Computed values

trigonal ordered In₀.₅Ga₀.₅N (P3m1, trigonal), neutral vacant Ga site, (0001) biaxial strain ε = -1% (indexed on the ordered crystal's axes), 36 atoms per cell | PBE (remark: doubtful: the moment doesn't fit the electron count, so bands are partly filled on this k-mesh) | net spin magnetic moment per cell 2.779 μB | largest on-site spin moment 0.430 μB
A15 Nb3Ga (Pm-3n), neutral Ga vacancy, 32-atom cell | PBE | DOS near E_F (about ±0.4 eV) 1.297 states/eV per atom
trigonal Hf₂W₂AlC₃ (P3̄m1, trigonal), neutral W-on-Hf antisite defect (3-fold site), 48 atoms per supercell | PBE | mean outward relaxation of the nearest neighbours around the defect -0.060 Å | maximum change in position of a host atom 0.200 Å
Bi2Sb2Se3Te3 (Cm), neutral H interstitial, 30-atom cell, from the pure elements | PET-OMat-S+D3(BJ) (machine-learned potential) | formation enthalpy 0.95 eV
rhombohedral BiSbTe₃ (R3m, rhombohedral) | LDA | calculated energy band gap 0.20 eV
Ba2ZnBi2 (Ibam) | PET-OMAD-S (machine-learned potential) | cell volume per atom 36.6 Å3/atom [expt.: volume = 36.96 Å³/atom (200 K, diffraction)]
fluorite-type nickel disilicide(111), film thickness 12.4 Å | PBE | workfunction 4.56 eV [expt.: NiSi2 (Fm-3m): work function = 5.03 eV]
orthorhombic ordered Sn₀.₅Ge₀.₅O₂(010) (Cmmm, orthorhombic), film thickness 9.8 Å | r2SCAN | calculated minimum direct band gap 1.427 eV
Fe2Co3 (C2/m), (001) surface, 7.9 Å film | MEAM (force field) | γ_surf 2.51 J/m²
rhombohedral ordered MgS₀.₈Se₀.₂ (R3m, rhombohedral) | HSE06 | calculated minimum direct band gap 3.759 eV
tetragonal PdAu₂(001) (I4/mmm, tetragonal), film thickness 17.8 Å | LDA | DOS near E_F (about ±0.2 eV) 0.408 states/eV per atom
Hf2Zr3Al (R32) | LAK | DOS near E_F (about ±0.4 eV) 0.733 states/eV per atom
tetragonal lithium indium oxide | SevenNet-l3i5 (machine-learned potential) | formation energy -1.72 eV atom⁻¹
orthorhombic ordered LiBiSe₁.₅S₀.₅(100) (Imm2, orthorhombic), film thickness 8.4 Å | LDA | calculated energy band gap 0.64 eV
Janus PtSSe (P3m1, trigonal) | r2SCAN (remark: doubtful) | DOS near E_F (about ±0.2 eV) 0.116 states/eV per atom
rhombohedral bismuth telluride (R3̄m, rhombohedral) | PBE+D3(BJ) | lattice parameter along the a axis 4.386 Å | length of lattice vector c 30.25 Å | theoretical density 7.918 g cm⁻³ | average nearest-neighbor distance ⟨d_NN⟩ 3.105 Å | Bi–neighbour distance averaged over the 6 closest atoms 3.156 Å [expt.: a = 4.383, c = 30.487 Å (293 K, maximum-melting composition, slightly Bi-rich), density = 7.86 g/cm³ (trigonal)]